First-principles data

intermetallic RuCo2CuAl4 in I4/mmm (-0.75% biaxial strain in the (001) plane) was studied in r2SCAN, where its calculated band gap equals 0.00 eV.
GdOH in R-3m (-1.5% biaxial strain in the (0001) plane) was studied in PBEsol+SOC, where its calculated band gap equals 1.79 eV.
Within PBEsol, Ti7In4 in R-3m is found to have a cell volume per atom of 18.6 Å^3/atom.
Within vdW-DF, intermetallic V5CuCo4 in P4/mmm is found to have a calculated band gap of 0.00 eV.
lanthanum scandium oxide (LaScO3) in P2/c (on the lattice of LaLuO3) was studied in HSE06, where its calculated band gap equals 4.86 eV. Measurements on unstrained LaScO3 (Pnma) find a band gap of 6.0 eV (onset of optical conductivity).
the ruthenium germanide RuGe4 in P3121 was studied in optB88-vdW (remark: doubtful: it includes the strain energy of another functional's geometry), where its ΔEf equals 0.02 eV per atom.
Within PBEsol, intermetallic Ta5Re3 in P4/mmm is found to have a bulk modulus K of 276 GPa.
Within PBEsol, CaAlGe in P-6m2 (on the lattice of BaAlGe) is found to have a calculated band gap of 0.00 eV.
Within PBEsol, Li2Lu2Pd2PbSi in R3m (remark: doubtful) is found to have an ε(0) of 29.0.
Within r2SCAN, the lanthanum nickel zinc antimonide La2Ni3ZnSb4 in P-4m2 (-1% uniaxial strain along [110]) (remark: doubtful: the average over energy may be far from the value at the Fermi level itself, and can even change the other way) is found to have an electronic density of states near the Fermi level (within about 0.2 eV) of 0.362 states/eV per atom.
the palladium zinc antimonide Pd5ZnSb in P4/mmm was studied in LDA (remark: doubtful), where its electronic density of states near the Fermi level (within about 0.2 eV) equals 0.491 states/eV per atom.
Within PBEsol, CuSbN2 in I-42d is found to have an arithmetic mean of the Voigt and Reuss shear moduli of 41.54 GPa, an E_VRH of 113.7 GPa, a stiffness matrix element C11 of 167.5 GPa, a stiffness matrix element C12 of 124.0 GPa, a stiffness matrix element C13 of 127.8 GPa and a stiffness matrix element C33 of 204.7 GPa.
WRu6Si5 in Cmmm was studied in HSEsol, where its electronic density of states near the Fermi level (within about 0.4 eV) equals 0.450 states/eV per atom.
the yttrium ruthenium tin germanide Y3RuSn3Ge2 in P-62m (+1.5% uniaxial strain along [1-100]) was studied in SG4, where its electronic density of states near the Fermi level (within about 0.2 eV) equals 0.525 states/eV per atom.
Within LDA, plutonium antimonide (PuSb) in P4/mmm is found to have a magnetization M of 2.82 Bohr magnetons per atom. Measurements on PuSb (Fm-3m) find a saturation moment per atom of 0.34 μB (single crystal, 5 K, SQUID magnetization).
antifluorite dimagnesium silicide was studied in AM05 (remark: doubtful: the gap is so narrow that the bands may be crossed or inverted), where its calculated direct gap Eg,dir equals 1.888 eV. When it is measured, the smallest direct gap is 2.17 eV (roughly, at 77 K, by reflectivity).
Within PET-OMAD-S (machine-learned potential), Hf7AlC2N2 in Pmm2 (+3% biaxial strain in the (001) plane, other dimensions held) is found to have an E(ε) − E(0) of 36.01 meV per atom and an average in-plane stress (tensile positive) of 11.94 GPa.
intermetallic Cu2Ag6In in Immm was studied in SevenNet-l3i5 (machine-learned potential), where its ΔEf equals 0.04 eV per atom.
intermetallic FeCoPtNi in Pmmm (-0.5% biaxial strain in the (001) plane) was studied in r2SCAN (remark: doubtful), where its mean Fermi velocity ⟨vF⟩ equals 4.798 10⁵ m/s.
Within r2SCAN, C in C2/m (+0.5% uniaxial strain along [100]) is found to have a calculated band gap of 3.82 eV. In the lab, unstrained C (diamond, Fd-3m) shows a band gap of 5.33 eV (298 K).
C2N2S2 in P212121 was studied in rev-vdW-DF2, where its cell volume per atom equals 18.9 Å^3/atom.
NiGeO3 in R32 (R32 order with 88% unlike pairs) was studied in PBEsol (remark: not the ground state), where its magnetization M equals 0.40 Bohr magnetons per atom.
Within PBEsol, intermetallic Zr3Co3Zn2Hg in Amm2 (-1.5% biaxial strain in the (001) plane) is found to have an a of 6.540 Å, a lattice parameter b of 11.80 Å, a cell length c of 7.152 Å, a theoretical density of 9.406 g cm⁻³, an average nearest-neighbour interatomic distance of 2.538 Å and a minimum distance from Zr to its nearest neighbors of 2.614 Å.
intermetallic WCu2Al in P4/mmm was studied in PBEsol, where its bulk modulus K equals 191 GPa.